{"formula": "C6H4BCl3N2Te", "sg": "C2/m", "xc": "r2SCAN+D3(BJ)", "average volume per atom [Å³/atom]": 14.7}
{"formula": "C3Cl3BrN2S3", "sg": "P21/m", "xc": "r2SCAN+D3(BJ)", "conduction-band effective mass [m_0]": 4.40}
{"formula": "chalcopyrite copper indium telluride", "xc": "HSE06", "average volume per atom [Å³/atom]": 30.6, "expt.": "volume = 29.33 Å³/atom (diffraction)"}
{"formula": "Cu2LiF6", "sg": "P321", "xc": "PBEsol+D3(BJ)", "magnetization M [μ_B/atom]": 0.16}
{"formula": "Ti2WHf3", "sg": "P4/mmm", "xc": "HSE06", "average volume per atom [Å³/atom]": 19.7}
{"formula": "GaFeMn2", "sg": "P4/mmm", "xc": "MS-B86bl", "ΔEf [eV per atom]": -0.12}
{"formula": "BiLaTe", "sg": "P4/nmm", "xc": "HSE06", "calculated band gap [eV]": 0.00}
{"formula": "niobium monoxide (NbO)", "sg": "Pm-3m", "xc": "r2SCAN", "average volume per atom [Å³/atom]": 12.5, "expt.": "volume = 12.44 Å³/atom (diffraction)"}
{"formula": "niobium(V) oxide (Nb2O5)", "sg": "Pnma", "xc": "PBEsol", "conduction-band effective mass [m_0]": 1.03, "expt.": "Nb2O5 (α): electron mass = 4 m_e (oxygen-deficient, n-type, Seebeck effect)"}
{"formula": "MgPb2SnS4", "sg": "C2/m", "xc": "LC-ωPBE", "remark": "doubtful: the step to a band edge, which was taken from another method's bands, may not hold here", "calculated lowest direct band-gap energy E_dir [eV]": 4.850}
{"formula": "ZrTeHI", "sg": "R3m", "xc": "LDA", "calculated band gap [eV]": 1.10}
{"formula": "Al2Ga2B3As7", "sg": "R3m", "xc": "HSE06", "calculated lowest direct band-gap energy E_dir [eV]": 0.949}
{"formula": "ZrTiAg8", "sg": "C2/m", "xc": "PBEsol", "D(E) averaged from about 0.2 eV below to about 0.2 eV above EF [states/eV per atom]": 0.497, "Voigt–Reuss–Hill shear modulus [GPa]": 39.23, "Young's modulus (Voigt–Reuss–Hill average) [GPa]": 106.4, "Poisson's ratio (Voigt–Reuss–Hill average)": 0.356, "vL (polycrystal) [km/s]": 4.233, "transverse elastic wave velocity in the polycrystal [km/s]": 2.001}
{"formula": "Pt2NbLi", "sg": "P4/mmm", "case": "(001) plane strained biaxially by +1%", "xc": "BEEF-vdW", "D(E) averaged from about 0.2 eV below to about 0.2 eV above EF [states/eV per atom]": 0.647, "Fermi velocity averaged over the Fermi surface [10⁵ m/s]": 5.083, "strain energy [meV per atom]": 1.895, "mean biaxial stress (tension positive) [GPa]": 1.613}
{"formula": "BiCu2Ba2Sb", "sg": "P-4m2", "xc": "PBEsol", "lowest q = 0 optical phonon frequency ν_opt (minus sign if imaginary) [cm-1]": -34.53}
{"formula": "zinc-blende InSb", "sg": "F-43m", "xc": "r2SCAN", "average volume per atom [Å³/atom]": 35.3, "expt.": "volume = 33.85 Å³/atom (diffraction)"}
{"formula": "SnNi6Sc4Ge3", "sg": "Pm", "xc": "mBEEF", "D(E) averaged from about 0.4 eV below to about 0.4 eV above EF [states/eV per atom]": 0.619}
{"formula": "Bi2FeCoO8", "sg": "Cmmm", "case": "at 1.5 GPa", "xc": "PBEsol", "D(E) averaged from about 0.4 eV below to about 0.4 eV above EF [states/eV per atom]": 0.512, "spin polarization near the Fermi level [%]": -41.03, "largest local magnetic moment (spin contribution) [μ_B]": 2.028}
{"formula": "Pd9MnNb2", "sg": "P4/mmm", "xc": "PBEsol", "remark": "without LO-TO splitting", "top zone-centre optical mode [cm-1]": 226}
{"formula": "hexagonal strontium nickelate", "xc": "r2SCAN+rVV10", "average volume per atom [Å³/atom]": 11.7}
{"formula": "Na2Hg2GeSn", "sg": "P-6m2", "xc": "HSE06", "calculated band gap [eV]": 0.00}
{"formula": "B2 HfIr", "sg": "Pm-3m", "xc": "r2SCAN", "ΔEf [eV per atom]": -0.98, "expt.": "HfIr (phase not stated): formation enthalpy = -196.1 kJ/mol, or -1.016 eV/atom (crystal structure not reported)"}
{"formula": "Sn2Pt", "sg": "I4/mcm", "xc": "BEEF-vdW", "D(E) averaged from about 0.2 eV below to about 0.2 eV above EF [states/eV per atom]": 0.487}
{"formula": "SrPdCuAsSb", "sg": "P4/nmm", "xc": "r2SCAN+SOC", "calculated band gap [eV]": 0.00}
{"formula": "Cd2UO5", "sg": "C2/c", "xc": "r2SCAN", "remark": "doubtful: two programs disagree under PBEsol", "b lattice parameter [Å]": 5.368, "first-shell Cd bond distance (max.) [Å]": 2.534}
{"formula": "Mg2Co2Ga3", "sg": "C2/m", "case": "-2% biaxial strain in the (001) plane", "xc": "PBEsol", "D(E) averaged from about 0.2 eV below to about 0.2 eV above EF [states/eV per atom]": 0.560, "strain energy [meV per atom]": 5.223, "mean biaxial stress (tension positive) [GPa]": -2.790}
{"formula": "Si2C3", "sg": "Imma", "case": "(010) plane strained biaxially by +2.4%", "xc": "r2SCAN+D3(BJ)", "calculated band gap [eV]": 0.00}
{"formula": "NbMn2Ga", "sg": "Fm-3m", "case": "spins alternating (001) planes", "xc": "HSE06", "calculated band gap [eV]": 0.00}
{"formula": "MnFe5Co6", "sg": "Cmmm", "xc": "PBEsol", "remark": "doubtful", "vL (polycrystal) [km/s]": 5.416, "transverse elastic wave velocity in the polycrystal [km/s]": 3.353, "Debye temperature (elastic) [K]": 502.1}
{"formula": "TiMo2SiC4", "sg": "P3m1", "xc": "optB86b-vdW", "average volume per atom [Å³/atom]": 12.2}
{"formula": "C20H12F2N4O4", "sg": "C2/c", "case": "+1% biaxial strain in the (100) plane", "xc": "HSE06+D3(BJ)", "calculated band gap [eV]": 2.51}
{"formula": "NbSi3C4", "sg": "R3m", "xc": "r2SCAN", "ΔEf [eV per atom]": -0.14}